trigonal Ti2MoCN2 in #164, under uniaxial strain of +0.8% in the [1-100] direction
functional: DFT (PBEsol)
cell volume per atom: 9.7 A^3/atom

VMoN2 in P4/mmm
functional: DFT (PBEsol)
remark: doubtful: it includes the strain energy of another functional's geometry
E_form: -0.65 eV atom⁻¹

rhombohedral YSc2InN4 in #166, under uniaxial strain of -2.4% in the [0001] direction
functional: HSE06 hybrid DFT
computed lowest direct bandgap: 2.753 eV

wurtzite InSb
functional: DFT (PBE)
cell volume per atom: 36.5 A^3/atom
experimental value: InSb (F-43m): volume 33.85 Å³/atom (diffraction)

hexagonal Hf4Al3C6 in #194
functional: MACE-MPA-0 (machine-learned potential)
G_Hill: 152.7 GPa
isotropic Young's modulus in the Voigt–Reuss–Hill (VRH) scheme: 376.9 GPa
second-order elastic constant C11: 474.9 GPa
second-order elastic constant C12: 156.6 GPa
second-order elastic constant C13: 127.3 GPa
second-order elastic constant C33: 373.3 GPa

monoclinic HfPtS4 in #10, under biaxial strain of -1% in the (100) plane
functional: PBE+D3(BJ)
lattice parameter a: 5.672 angstrom
lattice parameter b: 3.560 angstrom
c-axis length: 5.824 angstrom
crystallographic density Dx: 7.091 g/cm³
average distance from each atom to its closest neighbor: 2.442 angstrom
shortest bond length from S to its first coordination sphere: 2.414 angstrom

orthorhombic Pb2BiNbO6 in #38
functional: r2SCAN meta-GGA
average electron effective mass: 0.59 mₑ

monoclinic Pb4SSeTe2 in #12, under uniaxial strain of +0.75% in the [100] direction
functional: GFN1-xTB (tight binding)
ΔE vs. the undeformed cell: 0.245 meV/atom
σ (uniaxial, tension positive): 0.373 GPa

trigonal Nb2S3Se in #164
functional: GFN1-xTB (tight binding)
cell volume per atom: 16.7 A^3/atom

orthorhombic Ca2PbO4 in #55
functional: SCAN
directional harmonic mean hole mass ⟨1/mh*⟩⁻¹: 1.808 mₑ

ScCu2InO4 in P2/m
functional: DFT (PBE)
cell volume per atom: 13.7 A^3/atom

NbOI2, atomically thin sheet
functional: r2SCAN meta-GGA
computed lowest direct bandgap: 1.270 eV

c-Zr3N4
functional: WC
directional harmonic mean hole mass ⟨1/mh*⟩⁻¹: 0.717 mₑ

hexagonal WMoSe2Te2 in #187
functional: optB88-vdW
E_form: -0.31 eV atom⁻¹

tetragonal rutile SnO2, under biaxial strain of +0.8% in the (001) plane
functional: MACE-MPA-0 (machine-learned potential)
ΔE vs. the undeformed cell: 1.298 meV/atom
average in-plane normal stress (+ tensile, − compressive): 2.050 GPa

hexagonal GeSb4Te7 in #164, shear strain of +4.5% between the [11-20] and [0001] directions
functional: rev-vdW-DF2
remark: doubtful: the gap is so narrow that the bands may be crossed or inverted
computed lowest direct bandgap: 0.077 eV

rhombohedral TiTaNb2N4 in #166
functional: MACE-MPA-0 (machine-learned potential)
second-order elastic constant C44: 150.5 GPa

orthorhombic Ni3Au2Cd3 in #47
functional: SevenNet-l3i5 (machine-learned potential)
remark: without LO-TO splitting
ω_max(Γ): 195 cm^-1

ZrPtS2Se2, atomically thin sheet
functional: HSE03
computed lowest direct bandgap: 1.419 eV

tetragonal Zr2SnSiO8 in #119, under biaxial strain of +2% in the (001) plane
functional: HSE06@PBE
computed lowest direct bandgap: 5.101 eV

monoclinic Pt4GeSi3 in #6, under uniaxial strain of +0.5% in the [010] direction
functional: DFT (PBEsol)
cell volume per atom: 15.2 A^3/atom

Cd3Hg3S5Se in P3m1, -1% biaxial strain in the (0001) plane
functional: r2SCAN meta-GGA
ΔE vs. the undeformed cell: 1.660 meV/atom
average in-plane normal stress (+ tensile, − compressive): -0.913 GPa

ZrVSiGe in Pmm2, at 2.5 GPa
functional: DFT (PBEsol)
N(E) within ~0.2 eV of EF: 0.542 states/eV per atom

hexagonal Tl3Br2I in #187, under uniaxial strain of -0.5% in the [0001] direction
functional: DFT (PBEsol)
minimum optical phonon frequency ω_min at the Γ point (imaginary modes negative): 29.21 cm^-1
mean high-frequency relative permittivity: 5.629
orientationally averaged refractive index in the long-wavelength limit: 2.373